Simulation summary

MnF3 [C2/c] by DFT-HSE06 → volume per atom 13.6 Å³ per atom; vs experimental value: volume = 12.55 Å³/atom (diffraction)